{"compound": "L21 Cu2HfAl", "method": "r²SCAN", "compression modulus [GPa]": 149}
{"compound": "Bi3SbS6", "space_group": "#11", "method": "HSE06", "calculated direct band gap [eV]": 1.88}
{"compound": "B-site ordered inverse spinel NFO", "space_group": "#91", "method": "r2SCAN+U", "energy lowering from the trial's own spin structure to the most stable one found, whether collinear or non-collinear [meV per magnetic atom]": 0.0, "energy gain of noncollinear order at fixed geometry [meV per magnetic atom]": 0.0, "energy gain of noncollinear order over the lowest collinear state [meV per magnetic atom]": 0.0, "E(lowest coplanar or collinear) − E(noncoplanar) [meV per magnetic atom]": 0.0, "stabilization energy of the lowest collinear or noncollinear state relative to the ferromagnet [meV per magnetic atom]": 208, "net magnetization μ₀M with unconstrained spin directions [T]": 0.32}
{"compound": "Y3MgN", "space_group": "Imma", "method": "r²SCAN", "compression modulus [GPa]": 72}
{"compound": "TcNi(101) surface", "space_group": "#123", "method": "r²SCAN", "surface energy σ [J m⁻²]": 2.40}
{"compound": "LaCo2Ge2(116) surface", "space_group": "#139", "method": "r²SCAN", "work function φ [eV]": 3.77}
{"compound": "Ca5Al2Bi6(100) surface", "space_group": "#55", "method": "r²SCAN", "work function φ [eV]": 3.57}
{"compound": "Sr2SnS4", "space_group": "#40", "method": "G0W0 with the Bethe-Salpeter equation (from r2SCAN)", "calculated E_g^opt (G0W0+BSE) [eV]": 3.80, "lowest G₀W₀-BSE excitation energy at Q = 0 [eV]": 3.80, "binding energy E_b of the lowest singlet exciton (G₀W₀ bands) [eV]": 0.407}
{"compound": "FeGa6Sn2", "space_group": "Amm2", "method": "r²SCAN", "volume [Å³ per atom]": 18.8}
{"compound": "BaMg4Au", "space_group": "Pmma", "method": "r²SCAN", "density ρ [g/cm³]": 4.41, "decomposition energy ΔE_d (compound minus competing phases) [meV/atom]": 15, "cohesive energy E_c [eV/atom]": 2.37, "D(E_F) [per eV per atom]": 0.63}
{"compound": "C15 TaCo2", "method": "r²SCAN", "volume [Å³ per atom]": 12.8, "expt.": "volume 12.59 Å³/atom (diffraction)"}
{"compound": "CaTi2SnO6(010) surface", "space_group": "#38", "method": "r²SCAN", "surface energy σ [J m⁻²]": 0.99}